Calculated properties

## InGaSe$_2$ in #123
WC+SOC results
theoretical energy gap: 0.0 eV

## scandium tantalate (ScTaO$_4$) in #115, same cell size and shape as YTaO$_4$
r²SCAN results
remark: doubtful
average electron effective mass: 0.73 m_e

## hexagonal boron nitride, -2% [11$\bar{2}$0] uniaxial strain
GFN1-xTB (tight binding) results
average electron effective mass: 0.71 m_e

## Al$_2$BN$_3$ in #156
r²SCAN results
atomic volume: 9 Å3/atom

## NiAs-type MgTe in P63/mmc
PBEsol results
hole effective mass (harmonic mean over directions): 0.282 m_e

## TaWSe$_4$, two-dimensional crystal, same cell size and shape as TaWS$_4$
r²SCAN results
density of electronic states g(E) within roughly 0.2 eV on either side of the Fermi level: 0.599 states/eV per atom

## LaCuSbCl in R3m
revPBE results
theoretical E$_g$ (direct): 1.614 eV

## Sn3GeO8 in P2
mBJ results
theoretical energy gap: 3.1 eV

## Ge4S2SeTe in Pm, +3% biaxial strain in the (001) plane
HSE06@PBE results
theoretical E$_g$ (direct): 1.275 eV

## CdZn$_3$S$_4$ in #6, biaxial ε$_∥$ = -2.4%, (100) plane
r²SCAN results
theoretical energy gap: 2.3 eV
measured: Cd0.25Zn0.75S (alloy, P63mc): band gap 3.2 eV (film, optical absorption)

## Sn$_2$CSiO$_8$ in #5, biaxial ε$_∥$ = +2%, (100) plane
PET-OMat-S (machine-learned potential) results
E$_{strain}$: 1.493 meV/atom
average in-plane stress (tensile positive): 0.844 GPa

## CsCl-type MgLa
PBEsol results
density of electronic states g(E) within roughly 0.2 eV on either side of the Fermi level: 1.005 states/eV per atom
average band velocity magnitude at E$_F$: 3.698 10⁵ m/s
G$_{VRH}$: 21.68 GPa
VRH Young's modulus: 54.31 GPa
elastic modulus C$_{11}$: 48.18 GPa
elastic modulus C$_{12}$: 30.85 GPa

## GeSi$_2$O$_6$ in #5
PW91 results
remark: doubtful
hole effective mass (harmonic mean over directions): 3.400 m_e

## BaSrCuO$_3$ in #44
revTPSS results
density of electronic states g(E) within roughly 0.2 eV on either side of the Fermi level: 0.117 states/eV per atom

## Ba$_2$ZrSnO$_6$ in #123
vdW-DF-C09 results
atomic volume: 15 Å3/atom

## tin disulfide (SnS$_2$) in #227
PET-OMAD-S+D3(BJ) (machine-learned potential) results
isotropic aggregate V$_P$: 4.303 km s⁻¹
transverse sound velocity v$_t$ of the polycrystalline aggregate: 2.549 km s⁻¹
Debye temperature derived from elastic moduli: 301.3 K

## Mo$_4$SeTe$_7$ in #6, biaxial ε$_∥$ = -1.6%, (001) plane
HSE06@PBE results
theoretical E$_g$ (direct): 1.210 eV

## Nb$_2$W$_2$CN in #99
PBEsol results
D$_{calc}$: 12.81 g/cc
mean distance to the closest neighbouring atom: 2.157 Å
cell length a: 3.117 Å
unit-cell parameter c: 7.730 Å
d$_{avg}$ (W site to first-shell neighbours): 2.129 Å

## Al3PAs2 in P3m1
PET-OMat-S (machine-learned potential) results
compression modulus: 72 GPa

## strontium hafnate (SrHfO$_3$) in #38, at 10 GPa
PBEsol results
atomic volume: 13 Å3/atom

## Au$_3$In$_4$Sn$_2$ in #164, +2.25% [0001] uniaxial strain
LDA results
density of electronic states g(E) within roughly 0.2 eV on either side of the Fermi level: 0.390 states/eV per atom

## GeSi$_4$C$_4$Sn in #156, biaxial ε$_∥$ = -0.75%, (0001) plane
rev-vdW-DF2 results
E$_{strain}$: 2.035 meV/atom
average in-plane stress (tensile positive): -3.265 GPa

## TiGe$_3$O$_8$ in #12
PBE results
average of the 6 shortest interatomic distances from the Ti site: 1.966 Å

## B2 CoTi
PBE results
ΔE$_f$: -0.4 eV atom⁻¹
measured: formation enthalpy -82.6 kJ/mol (298 K, direct synthesis calorimetry)

## SRO (SrRuO$_3$) in #74
PBE+rVV10L results
magnetic moment: 0.4 Bohr magnetons per atom
measured: SrRuO3 (Pnma): saturation moment per atom 0.32 μB

## ScVAlC in #187
PBEsol results
density of electronic states g(E) within roughly 0.2 eV on either side of the Fermi level: 0.511 states/eV per atom

## AlBSb$_2$, two-dimensional crystal
PBEsol+SOC results
theoretical E$_g$ (direct): 0.942 eV

## tetragonal tungsten trioxide in #129, biaxial ε$_∥$ = -2%, (001) plane
r²SCAN results
remark: without LO-TO splitting
highest-frequency Γ mode without LO–TO splitting: 1120 cm⁻¹

## AgCuPdSb in #216, same cell size and shape as AgCuPdAl
r²SCAN results
remark: without LO-TO splitting
highest-frequency Γ mode without LO–TO splitting: 207 cm⁻¹

## Hf$_2$TiTaO$_8$ in #3
PBEsol results
average of the 6 shortest interatomic distances from the Ta site: 1.995 Å

## zinc-blende boron phosphide in #216, -4.5% [111] uniaxial strain
HSE06@PBE results
theoretical energy gap: 1.4 eV
measured: unstrained BP (adamantine, F-43m): band gap 2.0 eV (300 K)

## LiSbCl2I2 in P3m1, under an applied pressure of 3 GPa
PBE+D3(BJ) results
cell length a: 4.514 Å
unit-cell parameter c: 8.896 Å
D$_{calc}$: 4.795 g/cc
mean distance to the closest neighbouring atom: 2.828 Å
average of the 3 shortest interatomic distances from the Li site: 2.609 Å